{"compound": "orthorhombic La₃Pd₄Cu₄", "space_group": "Immm, No. 71", "method": "OFR2", "atomic volume [Å³/atom]": 19.0}
{"compound": "tetragonal Ti₅WCo₄", "space_group": "P4/mmm, No. 123", "method": "PBEsol", "atomic volume [Å³/atom]": 13.2}
{"compound": "Pt2Ni2CuRu3", "space_group": "I4mm", "method": "r2SCAN", "atomic volume [Å³/atom]": 13.0}
{"compound": "HfTa2TiO8", "space_group": "P2/m", "system": "at 7.5 GPa", "method": "r2SCAN", "atomic volume [Å³/atom]": 11.4}
{"compound": "monoclinic Al₂TaC₂", "space_group": "C2/c, No. 15", "method": "BEEF-vdW", "atomic volume [Å³/atom]": 11.9}
{"compound": "boron subarsenide (B₆As)", "method": "PET-OMAD-S (machine-learned potential)", "atomic volume [Å³/atom]": 9.2}
{"compound": "trigonal Ba₂PbS₃", "space_group": "P3̄m1, No. 164", "system": "P-3m1 order with 17% unlike pairs", "method": "HSE06", "atomic volume [Å³/atom]": 30.6}
{"compound": "CoNi3Si4", "space_group": "Pmc21", "system": "-3% biaxial strain in the (001) plane", "method": "SevenNet-l3i5 (machine-learned potential)", "atomic volume [Å³/atom]": 11.8}
{"compound": "trigonal Al₂Co₇Ni", "space_group": "P3m1, No. 156", "system": "at 20 GPa", "method": "PBEsol", "atomic volume [Å³/atom]": 10.0}
{"compound": "orthorhombic NbCo₆Ti₅", "space_group": "Cmmm, No. 65", "method": "PBEsol", "atomic volume [Å³/atom]": 12.9}
{"compound": "tetragonal Be₈CoIrAl₂", "space_group": "P4̄m2, No. 115", "system": "+1% uniaxial strain along [100]", "method": "PET-OMAD-S (machine-learned potential)", "atomic volume [Å³/atom]": 9.2}
{"compound": "tetragonal Ti₇Ru", "space_group": "I4/mmm, No. 139", "method": "PBEsol", "atomic volume [Å³/atom]": 15.8}
{"compound": "monoclinic ordered Ga₀.₇₅Al₀.₂₅As", "space_group": "Cm, No. 8", "method": "SevenNet-0+D3(BJ) (machine-learned potential)", "atomic volume [Å³/atom]": 22.9}
{"compound": "CO2", "space_group": "Cmce", "method": "r2SCAN+D3(BJ)", "atomic volume [Å³/atom]": 13.6, "expt.": "CO2 (Pa-3): volume = 14.82 Å³/atom (150 K, diffraction)"}
{"compound": "trigonal ordered In₀.₂₅Al₀.₇₅Sb₀.₆₂₅As₀.₃₇₅", "space_group": "P3m1, No. 156", "system": "-1% biaxial strain in the (0001) plane", "method": "PET-OMAD-S (machine-learned potential)", "atomic volume [Å³/atom]": 27.6}
{"compound": "C4H2N2O4", "space_group": "P21/c", "system": "at 3 GPa", "method": "SevenNet-0+D3(BJ) (machine-learned potential)", "atomic volume [Å³/atom]": 9.0, "expt.": "C4H2N2O4 (P21/c) at ambient pressure: volume = 10.12 Å³/atom (293 K, diffraction)"}
{"compound": "trigonal PbCdSnTe₃", "space_group": "P3m1, No. 156", "system": "+2.4% biaxial strain in the (0001) plane", "method": "PBEsol", "atomic volume [Å³/atom]": 31.0}
{"compound": "CoRu2Sb", "space_group": "Fm-3m", "system": "+1% biaxial strain in the (111) plane", "method": "r2SCAN+rVV10", "atomic volume [Å³/atom]": 14.5}
{"compound": "Sr2RuAlO6", "space_group": "Fm-3m", "method": "PBEsol", "remark": "not the ground state", "atomic volume [Å³/atom]": 11.3}
{"compound": "Pb2SnTiO6", "space_group": "Fm-3m", "system": "+1.5% biaxial strain in the (001) plane", "method": "PBEsol", "atomic volume [Å³/atom]": 13.0}
{"compound": "hexagonal Zr₃PdNiCuAl₃", "space_group": "P6̄, No. 174", "system": "+0.75% biaxial strain in the (11-20) plane", "method": "r2SCAN", "atomic volume [Å³/atom]": 16.8}
{"compound": "body-centered cubic Al", "system": "at 5 GPa", "method": "OFR2", "atomic volume [Å³/atom]": 15.3, "expt.": "Al (Fm-3m) at ambient pressure: volume = 16.60 Å³/atom (diffraction)"}
{"compound": "rhombohedral ordered In₀.₇₅Ga₀.₂₅Te₀.₂₅Se₀.₇₅", "space_group": "R3m, No. 160", "method": "HSE06+D3", "atomic volume [Å³/atom]": 30.2}
{"compound": "monoclinic PtTaSe₄", "space_group": "C2/m, No. 12", "method": "rev-vdW-DF2", "atomic volume [Å³/atom]": 22.5}
{"compound": "orthorhombic Ag₂Se₃", "space_group": "Immm, No. 71", "method": "r2SCAN", "atomic volume [Å³/atom]": 22.7}
{"compound": "rhombohedral MoH₃F₃", "space_group": "R3m, No. 160", "system": "at 12 GPa", "method": "rev-vdW-DF2", "atomic volume [Å³/atom]": 7.6}
{"compound": "rhombohedral Tl₄SnSe₈", "space_group": "R3m, No. 160", "system": "-1.5% uniaxial strain along [0001]", "method": "PBEsol", "atomic volume [Å³/atom]": 28.5}
{"compound": "rhombohedral Nb₂GaC", "space_group": "R3m, No. 160", "method": "LDA", "atomic volume [Å³/atom]": 13.8}
{"compound": "RhLiZnGa", "space_group": "Pm", "system": "+2.25% uniaxial strain along [001]", "method": "MACE-MPA-0 (machine-learned potential)", "atomic volume [Å³/atom]": 14.3}
{"compound": "monoclinic PdS₂O₅", "space_group": "C2/c, No. 15", "system": "+1.2% biaxial strain in the (010) plane", "method": "rev-vdW-DF2", "atomic volume [Å³/atom]": 14.6}
{"compound": "cubic AuSnSb", "space_group": "F4̄3m, No. 216", "method": "r2SCAN", "atomic volume [Å³/atom]": 26.1}
{"compound": "FeAgO4", "space_group": "I-4", "system": "-0.8% biaxial strain in the (100) plane", "method": "r2SCAN", "atomic volume [Å³/atom]": 13.8}